Computed values

Calculations on trigonal Ga<sub>2</sub>InAsSb<sub>2</sub> (P3m1, no. 156) with PBE+D3 yield an enthalpy of formation of -0.20 eV atom⁻¹.
Calculations on orthorhombic VGeO<sub>4</sub> (Cmmm, no. 65) (1/1 SL) with revPBE yield a highest spin magnetic moment among all atomic sites of 0.783 μ_B.
Calculations on SiGeC6 (P-4m2) (2 + 2 superlattice) with PBEsol+D3 yield a volume of 8.2 Å³/atom.
Calculations on CsCl-type cesium bromide with DFT-PBEsol (remark: doubtful) yield a reciprocal of the direction-averaged inverse hole effective mass of 1.028 m0.
With DFT-PBE, we obtain for Cd3 S1 Se2 Te1 Zn1 (Pm) (superlattice with 1/1 periodicity) (remark: doubtful: the cells may differ in a second way, such as a distortion that only some of them made, so their differences needn't come from the stated change) an average electron effective mass of 0.09 m0.
With PBEsol+SOC, we obtain for cubic Ta<sub>3</sub>Sb (Pm-3n, no. 223) an electronic density of states near the Fermi level (within about 0.4 eV) of 0.446 states/eV per atom.
Calculations on CuPt-ordered Ga2AsSb (R3m) with PET-OMAD-S (machine-learned potential) yield a volume of 25.6 Å³/atom.
Calculations on monoclinic InAlScYN<sub>4</sub> (Pm, no. 6) (2/2 SL) with DFT-PBEsol (remark: doubtful: it includes the strain energy of another functional's geometry) yield an enthalpy of formation of -1.34 eV atom⁻¹.
In the lab, Ni (Fm-3m) shows an ordered moment of 0.6 μB (for Ni, reduced to saturation at 0 K). Calculations on cubic nickel (Fm-3m, no. 225) with DFT-PBEsol yield an electronic density of states near the Fermi level (within about 0.4 eV) of 1.515 states/eV per atom, a degree of spin polarisation around E<sub>F</sub> of -67.20 % and a highest spin magnetic moment among all atomic sites of 0.647 μ_B.
Calculations on a two-dimensional crystal of tungsten telluride with rev-vdW-DF2 yield an EA of 3.83 eV.
With r2SCAN+D3(BJ), we obtain for hexagonal SbNbC<sub>2</sub> (P6<sub>3</sub>mc, no. 186) a volume of 18.3 Å³/atom.
With DFT-PBEsol, we obtain for monoclinic BiNb<sub>3</sub>TaAsP<sub>2</sub> (Pm, no. 6) (2/2 SL) a mean separation ⟨d⟩ between arsenic and its 6 closest neighbors of 2.598 Å and a mean separation ⟨d⟩ between bismuth and its 6 closest neighbors of 2.798 Å.
With DFT-PBE, we obtain for monoclinic Zn<sub>4</sub>S<sub>2</sub>SeTe (Pm, no. 6) an incompressibility of 58 GPa.
In experiments on CdSeO4 (phase not stated), the formation enthalpy is -633 kJ/mol (single crystal, 298 K). With DFT-PBE, we obtain for orthorhombic cadmium selenate (Cmcm, no. 63) an enthalpy of formation of -0.86 eV atom⁻¹.
With DFT-r2SCAN, we obtain for a two-dimensional crystal of Sb<sub>2</sub>Se<sub>2</sub>Te (bilayer, one layer rotated by 180°, Se directly above Te) (remark: doubtful) an EA of 4.07 eV.
Calculations on HfZrTi2Ge4 (Pmm2) (1 + 1 superlattice) with DFT-PBE yield a mean separation ⟨d⟩ between zirconium and its 12 closest neighbors of 3.009 Å.